First-principles data

[PBE] antiferrodistortive SrTiO3(100) surface, film thickness 5.6 Å: theoretical electronic band gap = 3.05 eV [measured: bulk SrTiO3 (I4/mcm): band gap = 3.2 eV (single crystal, 4.2 K, spectroscopic ellipsometry)]
[PW91] Ni2GeSi(110) surface in Pmm2, film thickness 9.0 Å: theoretical electronic band gap = 0.00 eV